- FeCo2Pt3(110) slab in No. 123, 5.6 Å thick: PBEsol surface formation energy 2.58 J m-2
- double perovskite Ba2YNbO6(110) slab, 8.9 Å thick: PBEsol theoretical band-gap energy 2.36 eV [experimental value: bulk Ba2YNbO6 (Fm-3m): band gap 3.8 eV (powder, diffuse reflectance)]
- RhCuF8(100) slab in No. 44, 9.3 Å thick: r2SCAN+rVV10 (remark: doubtful: it includes the strain energy of another functional's geometry) surface formation energy 1.00 J m-2
- Li3Al2 in R-3m: LDA density of states within about 0.4 eV of the Fermi energy 0.193 states/eV per atom
- Zn2SiO4 in No. 55: r2SCAN volume 9.1 Å^3/atom [experimental value: Zn2SiO4 (R-3): volume 12.46 Å³/atom (diffraction)]
- PdTe2(001) slab in No. 205, 13.5 Å thick: PBE surface formation energy 0.23 J m-2
- W2MoSi6 in C2/m, (100) surface, 11.8 Å film: PBEsol mean NN distance 2.499 Å, slab thickness d between the centres of the outermost atoms 11.25 Å, min. internuclear distance 2.357 Å
- PbI2 in No. 64, ultrathin sheet, 2-layer stack: LDA E_vac − E_VBM 6.44 eV